BaZnGe (Cmcm)
functional: GGA-PBEsol
atomic volume: 26.6 Å3/atom
experimental value: BaZnGe (P63/mmc): volume 27.68 Å³/atom (diffraction)

NiLa3Si3 (Imm2), (010) surface, 8.7 Å thick film
functional: HSE06
computed E_gap: 0.00 eV